DFT results

Q: What does DFT (PBEsol) give for a (110) film of Al2NiRu (thickness ≈ 10 Å, Cu substituted for the outermost Al)?
A: The net magnetic moment is 0.02 μB per atom.

In experiments on FeNi (alloy, Fm-3m), the saturation moment per atom is 1.64 μB (magnetic induction).
Task: estimate the DFT (LDA) result for rhombohedral FeNi (R-3m).
Answer: net magnetic moment 1.41 μB per atom

Q: What does DFT (PBEsol) give for the (110) orthorhombic CoMnNi2 surface (Pmmm) (t_film = 8.1 Å) (remark: not the ground state; doubtful)?
A: The net magnetic moment is 1.58 μB per atom.

Task: estimate the r2SCAN+rVV10 result for the (110) surface of Co (Fm-3m) (7.5 Å film).
Answer: net magnetic moment 1.87 μB per atom

Task: estimate the AM05 result for the (10-10) surface of L11 NiCu (R-3m) (5.0 Å film).
Answer: net magnetic moment 0.20 μB per atom

Task: estimate the DFT (PBE) result for a (110) film of Fe (thickness ≈ 8 Å, Ru substituted for the outermost Fe).
Answer: net magnetic moment 1.36 μB per atom

Q: What does DFT (PBEsol) give for the (100) rutile O2V surface (P42/mnm) (t_film = 6.9 Å)?
A: The net magnetic moment is 0.33 μB per atom.

Q: What does HSE03 give for the (100) surface of TiVO4 (I-4m2) (7.5 Å film)?
A: The net magnetic moment is 0.17 μB per atom.

Q: What does LDA (VWN) give for rhombohedral Bi2MnSe2Te2 (R-3m)?
A: The net magnetic moment is 0.71 μB per atom.

Task: estimate the DFT (PBEsol) result for orthorhombic Co5FeGa2Ti4 (Amm2).
Answer: net magnetic moment 0.18 μB per atom

Task: estimate the DFT (PBEsol) result for the (101) tetragonal As2BaCr2 surface (I4/mmm) (t_film = 3.8 Å) (remark: not the ground state).
Answer: net magnetic moment 1.60 μB per atom

Task: estimate the DFT (r2SCAN) result for TiVP4O14 (P1).
Answer: net magnetic moment 0.05 μB per atom

Task: estimate the WC result for the (001) surface of Co3Ni2 (C2/m) (11.6 Å film).
Answer: net magnetic moment 1.27 μB per atom

Q: What does PW91 give for the (111) surface of L12 Fe3Pt (Pm-3m) (8.6 Å film)?
A: The net magnetic moment is 2.18 μB per atom.

Task: estimate the DFT (r2SCAN) result for AlCo2O4 spinel.
Answer: net magnetic moment 1.00 μB per atom

Task: estimate the revPBE result for the (110) α′-CoFe surface (t_film = 6.0 Å).
Answer: net magnetic moment 2.30 μB per atom

Q: What does DFT (PBEsol) give for monoclinic O4TaTi (P21/c)?
A: The net magnetic moment is 0.15 μB per atom.

When BFe (Pnma) is measured, the saturation moment per atom is 0.56 μB (BFe type, bulk magnetic measurements).
Task: estimate the revPBE result for beta-BFe (Pnma).
Answer: net magnetic moment 0.58 μB per atom

Q: What does DFT (PBEsol) give for cubic CdMg2Pr (Fm-3m)?
A: The net magnetic moment is 0.61 μB per atom.

Q: What does DFT (PBEsol) give for the (010) monoclinic CoFe3NiPd surface (Cm) (t_film = 3.6 Å)?
A: The net magnetic moment is 1.97 μB per atom.

Task: estimate the DFT (r2SCAN) result for the (100) orthorhombic CoPd surface (Pmmn) (t_film = 9.2 Å).
Answer: net magnetic moment 1.17 μB per atom

Experiment gives CoFe3 (phase not stated) a saturation moment per atom of 2.5 μB (approximate peak value of Fe-Co alloys near this composition).
Q: What does DFT (PBEsol) give for orthorhombic CoFe3 (Cmmm)?
A: The net magnetic moment is 2.29 μB per atom.

Q: What does DFT (PBE) give for cubic Al2FeNi (Fm-3m)?
A: The net magnetic moment is 0.08 μB per atom.

Q: What does DFT (PBE) give for trigonal Si2Ti2Y (P-3m1)?
A: The net magnetic moment is 0.32 μB per atom.